DFT results

formula; symmetry; system; lab value; theory; remark; result
Ba4 Se1 Te3; Pmmm; Sb substituting for Te (SbTe) (site 2 of 2), substitution level 1/12; -; evGW@r²SCAN; doubtful; "computed widest gap in the density of states around EF 1.238 eV; computed electronic gap between occupied and empty levels 1.238 eV"
Al2 Be1 N4 Si1; I4̄2m; -; -; HSE06; -; "computed widest gap in the density of states around EF 4.710 eV; computed electronic gap between occupied and empty levels 4.710 eV"
Fe1 Li1 O6 Ti2; R3; Cd substituting for Li (CdLi), substitution level 1/4; -; PBEsol; not the ground state; "computed widest gap in the density of states around EF 0.871 eV; computed electronic gap between occupied and empty levels 0.000 eV"
trigonal ordered Rb₀.₅K₀.₅CdAs; P-3m1; neutral K on the Rb site, 24-atom host supercell; -; HSE06; -; "computed widest gap in the density of states around EF 0.463 eV; computed electronic gap between occupied and empty levels 0.463 eV"
C6 K2 N6 Pt1; P3̄1m; -; -; HSE06; -; "computed widest gap in the density of states around EF 7.376 eV; computed electronic gap between occupied and empty levels 7.376 eV"
Ba1 Cu1 P3 Si2; P2₁/m; Pb substituting for Si (PbSi), substitution level 1/8; -; HSE06; -; "computed widest gap in the density of states around EF 1.081 eV; computed electronic gap between occupied and empty levels 1.081 eV"
Al6 B1 P7; R3m; neutral P vacancy (VP) (site 6 of 7), supercell of 42 atoms; -; HSE06; -; "computed widest gap in the density of states around EF 1.127 eV; computed electronic gap between occupied and empty levels 0.278 eV; total spin magnetic moment of the cell 1 μB; largest single-site spin moment (m_max) 0.219 μB"
baddeleyite (zirconia); -; Ni substituting for Zr (NiZr), substitution level 1/8; undoped ZrO2 (P21/c): band gap 5.5 eV; HSE06; -; "computed widest gap in the density of states around EF 2.575 eV; computed electronic gap between occupied and empty levels 2.473 eV"
Y2ScInN4; Pmm2; Cd substituting for In, 1 in 4; -; OFR2; doubtful: the moment doesn't fit the electron count, so bands are partly filled on this k-mesh; "computed widest gap in the density of states around EF 0.737 eV; computed electronic gap between occupied and empty levels 0.000 eV"
strontium dialuminate (SrAl₄O₇); C2/c; As substituting for O (AsO) (site 1 of 4), substitution level 1/28; SrAl4O7 (C2/c): optical gap 5.11 eV (powder, doped with 15% Dy3+, combustion synthesis, UV absorption); PBEsol; -; "computed widest gap in the density of states around EF 1.125 eV; computed electronic gap between occupied and empty levels 0.461 eV"
Cd3Zn2Te5; I-4m2; -; Zn0.40Cd0.60Te (alloy, F-43m): band gap 1.84 eV (film, 4.5 K, exciton photoluminescence plus binding energy); HSE06; -; "computed widest gap in the density of states around EF 1.685 eV; computed electronic gap between occupied and empty levels 1.685 eV"
Bi1 I1 O2 Ra1; C2/c; S substituting for O (SO), substitution level 1/12; -; CAM-B3LYP; doubtful: the cell isn't fully relaxed; "computed widest gap in the density of states around EF 6.514 eV; computed electronic gap between occupied and empty levels 6.514 eV"